| Compound | Space group | Case | Functional | Remark | Result | observed |
|---|---|---|---|---|---|---|
| monoclinic TiVW4N6 | Pm | neutral C in an interstitial position, vs. pure elements, 24 atoms/cell | r²SCAN+SOC | doubtful: it includes the strain energy of another functional's geometry | E_f 5.50 eV | - |
| monoclinic Zr2TiGeO8 | C2/m | neutral missing Zr atom, simulation box of 36 atoms | r²SCAN+rVV10 | doubtful | computed widest DOS gap near the Fermi level EF 1.967 eV | - |
| monoclinic YPd8Cu4 | C2/m | neutral missing Pd atom (14-fold site), vs. pure elements, 26 atoms/cell | r2SCAN meta-GGA | - | E_f 1.46 eV | - |
| Tl2InBiBr6 | R3 | Cl substituting for Br (site 2 of 2), 1 in 18 | r2SCAN meta-GGA | - | ΔE_sub -0.27 eV | - |
| Hf4TiS10 | P-3m1 | neutral S vacancy (site 2 of 5), 45-atom cell, from the pure elements | HSE06+D3(BJ) | doubtful: it includes the strain energy of another functional's geometry | E_f 2.15 eV | - |
| orthorhombic TaVGe (010) | Pnma | 5.1-Å-thick slab | r2SCAN meta-GGA | - | mean nearest-neighbour (NN) spacing 2.528 Å; film thickness (nucleus to nucleus) 3.817 Å; minimum atomic pair distance r_min 2.457 Å | - |
| trigonal SnW3Se8 | P-3m1 | - | rSCAN | doubtful: it includes the strain energy of another functional's geometry | mixing enthalpy with respect to P-3m1 SnSe2 and P-3m1 WSe2 121.0 meV/atom | - |
| rhombohedral ZnO (11-20) | R3m | 8.1-Å-thick slab | HSE06 hybrid DFT | - | computed band gap 2.90 eV | bulk ZnO (wurtzite, P63mc): band gap 3.38 eV |
| monoclinic MnFeSi2 | P21 | neutral H in an interstitial position, vs. pure elements, 32 atoms/cell | SevenNet-l3i5 (machine-learned potential) | - | E_f 0.69 eV | - |
| monoclinic Sn3Ge2SiC2 | Pm | - | WC | - | near-Fermi-level density of states (DOS, window half-width ≈ 0.4 eV) 0.238 states/eV per atom | - |
| rhombohedral TaSSe | R3m | isolated sheet, thickness 1 layer | r²SCAN+D3(BJ) | - | formation energy from the elements -1.00 eV/atom | - |
| monoclinic NaLaFeWO6 | P21 | substitutional Zr impurity at the La site, site fraction 1/4 | GGA-PBEsol | - | ΔE_sub 1.54 eV | - |
| orthorhombic WB (100) | - | 6.3-Å-thick slab | HSE06 hybrid DFT | - | WF 4.80 eV | - |
| tetragonal CaNi4Ge6 | I-42m | - | MACE-MPA-0 (machine-learned potential) | - | softest optical mode frequency at q = 0 (negative if unstable) 61.86 cm-1 | - |
| tetragonal ZnCo2O4 | I41/amd | substitutional Ir impurity at the Co site, site fraction 1/8 | vdW-DF2 | - | computed widest DOS gap near the Fermi level EF 0.576 eV; computed E_LUMO − E_HOMO 0.576 eV | ZnCo2O4 (Fd-3m): band gap 1.3 eV (film, x-ray photoemission and absorption with optical spectroscopy) |
| tetragonal Ag4SiO4 (001) | P42/n | 7.0-Å-thick slab | HSE12s | - | computed band gap 1.46 eV | - |